First-principles data

According to GFN1-xTB (tight binding), Al3PAs2 (Imm2) has an average volume per atom of 21.5 A^3/atom.
At the SevenNet-l3i5 (machine-learned potential) level, ordered AgGa0.5Al0.5O2 (P-3m1) shows an average volume per atom of 12.0 A^3/atom.
At the PBE level, CaF2-type cobalt disilicide shows an average volume per atom of 12.9 A^3/atom. Experiment gives it a volume of 12.87 Å³/atom (diffraction).
At the PBE level, hP12-WB2 (P63/mmc) (-2.4% biaxial strain in the (10-10) plane) shows an average volume per atom of 8.9 A^3/atom. Measurements on unstrained WB2 (P63/mmc) find a volume of 8.91 Å³/atom (diffraction).
According to PET-OMat-S (machine-learned potential), LaCoPtSi2 (I-4m2) has an average volume per atom of 17.3 A^3/atom.
At the r2SCAN level, wurtzite mercury(II) telluride shows an average volume per atom of 35.6 A^3/atom. As measured, HgTe (F-43m) has a volume of 33.85 Å³/atom (diffraction).
At the r2SCAN level, TaGe2 (tantalum digermanide) (P6222) (+1% uniaxial deformation along [0001]) shows an average volume per atom of 16.1 A^3/atom. Experiment gives unstrained TaGe2 (P6222) a volume of 15.79 Å³/atom (diffraction).
At the r2SCAN level, InCl3 (R-3c) shows an average volume per atom of 24.7 A^3/atom.
At the SevenNet-l3i5 (machine-learned potential) level, InSc3O6 (Cm) shows an average volume per atom of 12.7 A^3/atom.
At the PBE level, Sr2TiMnO6 (P4/mmm) (+0.8% biaxial strain in the (001) plane) (remark: not the ground state) shows an average volume per atom of 11.9 A^3/atom.
According to MACE-MPA-0 (machine-learned potential), TaVH (Cm) has an average volume per atom of 11.5 A^3/atom.
At the LDA level, MnCrGa2 (Fm-3m) shows an average volume per atom of 12.3 A^3/atom.